DFT results

| Formula | Space group | System | Theory | Volume [Å³/atom] | measured |
|---|---|---|---|---|---|
| α-MoB2 | P6/mmm | - | PET-MAD-S 1.6 (machine-learned potential) | 9 | volume 8.14 Å³/atom (diffraction) |
| cubic CsMnF3 | Pm-3m | - | DFT-PBEsol | 16 | - |
| Pb3O4 | P42/mbc | +1% uniaxial strain along [100] | DFT-PBEsol | 19 | unstrained Pb3O4 (P42/mbc): volume 18.20 Å³/atom (293 K, diffraction) |
| gray tin (Sn) | - | - | GFN1-xTB (tight binding) | 34 | volume 34.19 Å³/atom (diffraction) |